high quartz (SiO2) (uniaxial strain ε = -0.75% along [1-100]) was studied in non-SCC DFTB (tight binding), where its volume equals 13.0 Å³ per atom. Experiment gives unstrained SiO2 (P6222) a volume of 13.23 Å³/atom (diffraction).

ordered In0.75Ga0.25Se0.5S0.5 [P3m1, trigonal] (-4.5% biaxial strain in (0001), no Poisson relaxation) was studied in HSE06@PBE, where its calculated band gap equals 1.90 eV.

Within PET-OMat-S (machine-learned potential), ordered In0.5Ga0.5Bi [P3m1, trigonal] is found to have a volume of 37.2 Å³ per atom.

cubic GeTe ((001) biaxial strain, ε = -1.5%) was studied in MACE-MPA-0 (machine-learned potential), where its volume equals 26.3 Å³ per atom. As measured, unstrained GeTe (Fm-3m) has a volume of 27.27 Å³/atom (diffraction).